Within r2SCAN meta-GGA, BaRhAs2 (space group R-3m) is found to have an electron-phonon resistivity at 300 K of 38.7 uOhm cm.
LiK2BiF6 (space group R-3) was studied in PET-MAD-S 1.6 (machine-learned potential), where its formation energy equals -2.88 eV per atom.
Measurements on unstrained WN (P-6m2) find a volume of 10.23 Å³/atom (diffraction). Within r2SCAN meta-GGA, NbO-type WN (+2% (001) biaxial strain) is found to have a mean atomic volume of 11.9 Å3/atom.
ordered HfTe0.5Se0.5 (space group Pc) was studied in SCAN, where its formation energy equals -0.90 eV per atom.
ZnIn2SnN4 (space group I-42m) was studied in MACE-MPA-0+D3(BJ) (machine-learned potential), where its elastic tensor component C44 equals 80.30 GPa, its Voigt-Reuss-Hill Poisson ratio ν_VRH equals 0.326, its polycrystalline longitudinal elastic wave velocity vl equals 5.644 km/s, its polycrystalline transverse sound velocity equals 2.868 km/s and its ΘD (elastic) equals 391.2 K.
Within HSE06 hybrid DFT, ordered BaHf0.75Ti0.25O3 (space group Amm2) is found to have a computed energy gap of 4.51 eV.
Measurements on CsInTe2 (I4/mcm) find a band gap of 2.16 eV. Within DFT-LDA, CsInTe2 (space group I-4m2) is found to have a computed energy gap of 0.69 eV.
Within optB88-vdW, half-Heusler ZrCoBi is found to have a mean atomic volume of 20.0 Å3/atom.
MoSi2C3 (space group P3m1) was studied in DFT (PBEsol), where its DOS within ~0.2 eV of EF equals 0.242 states/eV per atom, its GH equals 125.3 GPa, its aggregate Young's modulus Y (VRH) equals 317.0 GPa, its elastic tensor component C11 equals 426.7 GPa, its elastic tensor component C12 equals 133.0 GPa and its elastic tensor component C13 equals 107.0 GPa.
BaZnNiGa (space group R3m) was studied in r2SCAN meta-GGA, where its in-plane ρ0 × λ (⊥ c) equals 12.49 10⁻¹⁶ Ω m² and its c-axis resistivity–mean free path product equals 44.18 10⁻¹⁶ Ω m².
Y3ScHf4Ag4 (space group Cm) was studied in HSEsol, where its DOS within ~0.4 eV of EF equals 0.601 states/eV per atom and its enthalpy of mixing ΔH_mix from the Cmcm end members ScHfAg and YHfAg equals 8.875 meV/atom.
ordered PbSe0.25S0.5Te0.25 (space group Pmmm) was studied in HSE06 hybrid DFT, where its mean atomic volume equals 29.5 Å3/atom.
ordered YTa0.5Nb0.5Se4 (space group C2) was studied in PET-OMAD-S (machine-learned potential) (remark: without LO-TO splitting), where its ω_max(Γ) equals 268 cm-1.
BAl3P2As2 (space group Pmm2) was studied in GFN1-xTB (tight binding) (remark: without LO-TO splitting), where its ω_max(Γ) equals 564 cm-1.
Within HSE06 hybrid DFT, Cu3VS3Te (space group R3m) is found to have a cell parameter a of 8.068 Å, a c lattice constant of 9.220 Å, a theoretical density of 4.460 g/cm^3 and a mean nearest-neighbour distance of 2.264 Å.
Within SevenNet-0 (machine-learned potential), LiMgBO3 (space group P-1) is found to have a formation energy of -2.55 eV per atom.
Within PET-MAD-S 1.6 (machine-learned potential), ordered LiIn0.5Al0.5Se0.5S1.5 (space group Cm) is found to have a GH of 21.52 GPa, an aggregate Young's modulus Y (VRH) of 55.63 GPa, a highest Γ-point phonon frequency of the simulation cell of 445.9 cm-1, an enthalpy of mixing ΔH_mix from the I-42m end members Li2InAlSe4 and Li2InAlS4 of 2.725 meV/atom, a Voigt-Reuss-Hill Poisson ratio ν_VRH of 0.292 and a polycrystalline longitudinal elastic wave velocity vl of 4.833 km/s.
Within HSE06 hybrid DFT, Rb2CaMgF6 (space group Fm-3m) is found to have a computed energy gap of 9.22 eV.
GaBNP (space group P3m1) was studied in BLYP, where its mean atomic volume equals 12.5 Å3/atom.
Within HSE06+D3(BJ), MgZn2Cl6 (space group C2/m) is found to have a lowest ω_opt(Γ) (< 0 if imaginary) of 62.94 cm-1.
Within PBEsol+DMFT, Sr2MnCdO2Se2 (space group Cm) (fixed Sr2MnZnO2Se2 cell) is found to have a maximum dynamically screened moment of a d shell in the paramagnetic state of 4.756 μB and a maximum instantaneous local moment of a d shell of 4.782 μB.
In6BiSbTe4 (space group C2/m) was studied in DFT (PBEsol), where its formation energy equals -0.19 eV per atom.
ScPtCd (space group I4mm) was studied in PET-OMat-S (machine-learned potential), where its formation energy equals -0.78 eV per atom.
Ta2VMnCo2 (space group C2/m) was studied in TASK (remark: doubtful), where its DOS within ~0.2 eV of EF equals 0.951 states/eV per atom, its spin polarization P close to the Fermi level equals -19.41 % and its largest on-site spin moment equals 2.952 μB.